Simulation summary

compound & space group & case & theory & remark & theoretical band gap E$_g$ [eV] & measured \\
\hline
NaTaOCl4 & C2 & - & DD-RSH-CAM & - & 5.3 & - \\
Be$_2$Si$_2$Bi$_3$Sb & C2, #5 & - & r²SCAN50+SOC & - & 2.0 & - \\
La$_3$AlO & Pm-3m, #221 & strained +3.38% in shear between [110] and [001] & HISS & - & 0.0 & - \\
Mg$_3$ZnSeTe$_3$ & Cm, #8 & under biaxial strain of -1.5% in the (100) plane & HSE & - & 2.5 & - \\
PbMgSnS$_3$ & P3m1, #156 & constrained to the PbCdSnS$_3$ lattice & HSE & - & 0.8 & - \\
ScInS$_3$ & P2$_1$/m, #11 & constrained to the ScInSe$_3$ lattice & HSE & - & 2.7 & - \\
Ti$_3$PtB$_4$ & Pmmm, #47 & constrained to the V$_3$PtB$_4$ lattice & BLYP & - & 0.0 & - \\
YPd$_2$Ga & P6$_3$/mmc, #194 & at 9 GPa & MN12-SX & - & 0.0 & - \\
HfSi$_2$GeO$_8$ & Cmm2, #35 & - & HSEsol & - & 4.5 & - \\
InGaS$_2$ & P2$_1$/m, #11 & under biaxial strain of +0.8% in the (010) plane & r²SCANh & - & 1.7 & - \\
Rb$_2$AuCl & Fm-3m, #225 & constrained to the Cs$_2$AuCl lattice & HSE & - & 3.8 & - \\
Cs$_4$BiAsSb$_4$ & Fmm2, #42 & constrained to the Fr$_4$BiAsSb$_4$ lattice & HSE & - & 0.7 & - \\
AuSnSb & F-43m & - & AM05 & - & 0.0 & - \\
TaMo2W3 & P4/mmm & on the lattice of TaNb2W3 & HSE & - & 0.0 & - \\
GaB3Sb2As2 & Cm & +2% uniaxial strain along [010] & r²SCAN & doubtful: the gap is so narrow that the bands may be crossed or inverted & 0.1 & - \\
KNbO3 & P4mm & -3% uniaxial strain along [001] & HSE & - & 2.9 & - \\
Ba$_2$IrH$_5$ & I4mm, #107 & - & HSE12s & - & 0.7 & - \\
alpha-platinum dioxide & P6$_3$mc, #186 & - & HSE06+D3(BJ) & - & 3.0 & PtO2 (P-3m1): band gap 1.8 eV (nanostructure, quoted from Jin et al.) \\
Hg$_2$SSe & Pmc2$_1$, #26 & - & TASK & doubtful: so small a gap may close between the k-points & 0.0 & - \\
Ca3GeS4 & Pmm2 & - & HISS & - & 1.8 & - \\
In$_4$BP$_4$As & I-4m2, #119 & at 1 GPa & GGA-PBEsol & - & 0.0 & - \\
KYS$_2$ & P-3m1, #164 & constrained to the KBiS$_2$ lattice & revPBE0 & - & 4.3 & KYS2 (R-3m): band gap 4.01 eV (doped, band edge in photoluminescence excitation) \\
CsRbTe & F-43m, #216 & - & evGW@r²SCAN & - & 3.7 & - \\
Li$_2$CdPbBr$_6$ & R3, #146 & - & DFT-LDA & - & 2.7 & - \\
Ti$_2$NbIn & P4/mmm, #123 & - & WC & - & 0.0 & - \\
YScZnIn & F-43m & on the lattice of YScAgIn & HSE & - & 0.0 & - \\
MgGa$_2$Se$_2$Te$_2$ & C2, #5 & - & r²SCAN & - & 2.0 & - \\
ZrTaSi & P4/nmm, #129 & - & HSE & - & 0.0 & - \\
barium zincate & Cmcm, #63 & - & GGA-PBEsol & - & 2.3 & - \\
Rb2PdAsP & P21/m & -1.2% biaxial strain in the (001) plane & GGA-PBEsol & - & 0.8 & - \\
MgPb$_4$S$_5$ & Immm, #71 & - & HSE & - & 0.9 & - \\
K$_2$PbI$_4$ & C2/m, #12 & - & evGW@r²SCAN & - & 4.3 & - \\